With PET-MAD-S 1.6 (machine-learned potential), we obtain for ordered Sc0.5In0.5N [C2/m] a volume of 11.9 Å³ per atom. With PET-OMAD-S (machine-learned potential), we obtain for Nb2BiPS4 [P-3m1] a volume of 19.5 Å³ per atom. Calculations on Mn2BaAs2 [I4/mmm] with PBEsol yield a volume of 20.9 Å³ per atom. With r2SCAN, we obtain for CdAu [P63/mmc] a volume of 22.3 Å³ per atom. In experiments on CdAu (Pm-3m), the volume is 18.30 Å³/atom (diffraction). With PET-MAD-S 1.6 (machine-learned potential), we obtain for BiV6Sb [P-6m2] a volume of 15.9 Å³ per atom. With PBE, we obtain for NiAs-type PtSb [P63/mmc] a volume of 21.4 Å³ per atom. Experiment gives PtSb (P63/mmc) a volume of 20.20 Å³/atom (diffraction). Calculations on alpha-MoSi2 [I4/mmm] (at 4 GPa) with PBEsol yield a volume of 13.0 Å³ per atom. In experiments on MoSi2 (I4/mmm) at ambient pressure, the volume is 13.42 Å³/atom (diffraction). Calculations on ordered W0.5Mo0.5Se0.5Te1.5 [P3m1] with rev-vdW-DF2 yield a volume of 24.1 Å³ per atom. Calculations on AlGaIn4Sb6 [P3m1] with PBE yield a volume of 34.4 Å³ per atom. Calculations on chalcopyrite GaAgSe2 [I-42d] with MACE-MPA-0 (machine-learned potential) yield a volume of 25.8 Å³ per atom. In the lab, it shows a volume of 24.26 Å³/atom (diffraction). With PBEsol, we obtain for Fe6GeSi [P4/mmm] (-1% biaxial strain in the (001) plane) a volume of 11.2 Å³ per atom. With MACE-MPA-0 (machine-learned potential), we obtain for Cd4SSeTe2 [Pm] (at 0.5 GPa) a volume of 31.7 Å³ per atom. Calculations on PbCsCl2Br perovskite [P4/mmm] (+1.2% biaxial strain in the (100) plane) with PET-OMAD-S+D3(BJ) (machine-learned potential) yield a volume of 36.5 Å³ per atom. Calculations on SnTiSr2O6 [I4/m] (at 2 GPa) with SevenNet-0 (machine-learned potential) yield a volume of 12.8 Å³ per atom. With PBE, we obtain for Hf2ScKO6 [Pmm2] a volume of 14.0 Å³ per atom. With rev-vdW-DF2, we obtain for h-BN [P63/mmc] a volume of 9.0 Å³ per atom. In the lab, it shows a volume of 9.04 Å³/atom (diffraction). With r2SCAN, we obtain for KH [Fm-3m] a volume of 22.6 Å³ per atom. In the lab, it shows a volume of 23.15 Å³/atom (diffraction). With PBEsol, we obtain for MgBaSe2 [R-3m] (at 2 GPa) a volume of 26.2 Å³ per atom. With AM05, we obtain for SnIn2Ca [P4/mmm] a volume of 25.6 Å³ per atom. With PBEsol, we obtain for Ga2InAs3 [Imm2] a volume of 24.4 Å³ per atom. With MACE-MPA-0 (machine-learned potential), we obtain for ZrSi5C5Sn [P3m1] a volume of 13.2 Å³ per atom. Calculations on cubic ZnS (-1% uniaxial strain along [110]) with PBE yield a volume of 20.1 Å³ per atom. When unstrained ZnS (F-43m) is measured, the volume is 19.09 Å³/atom (diffraction). Calculations on Hf2SnGeO8 [Immm] (+2.4% uniaxial strain along [100]) with PBEsol yield a volume of 11.7 Å³ per atom. Calculations on rhombohedral TiBaO3 with PET-MAD-S 1.6 (machine-learned potential) yield a volume of 13.0 Å³ per atom. In experiments on it, the volume is 12.83 Å³/atom (diffraction). With MACE-MPA-0 (machine-learned potential), we obtain for CuCa2SbO4 [P4/mmm] (at 10 GPa) a volume of 12.7 Å³ per atom. With LDA, we obtain for cubic LaAlO3 [Pm-3m] (+3% uniaxial strain along [110]) a volume of 10.7 Å³ per atom. Experiment gives unstrained LaAlO3 (Pm-3m) a volume of 11.11 Å³/atom (diffraction). Calculations on antiperovskite GaCr3N [Pm-3m] with PET-OMAD-S (machine-learned potential) yield a volume of 10.8 Å³ per atom. Calculations on Cu3TaTe4 [P-43m] with PBE yield a volume of 27.0 Å³ per atom. With PET-MAD-S 1.6 (machine-learned potential), we obtain for PbSiCSn [P3m1] a volume of 22.3 Å³ per atom. Calculations on Hf2ZrN4 [Pm] with PET-OMat-S (machine-learned potential) yield a volume of 16.1 Å³ per atom. Calculations on ordered Zr0.5Hf0.5VSi2 [Pmm2] (at 4 GPa) with PBE yield a volume of 15.4 Å³ per atom. Calculations on alpha-quartz SiO2 [P3221] (-1.2% biaxial strain in the (10-10) plane) with PET-MAD-S 1.6 (machine-learned potential) yield a volume of 12.4 Å³ per atom. When unstrained SiO2 (P3221) is measured, the volume is 12.55 Å³/atom (diffraction).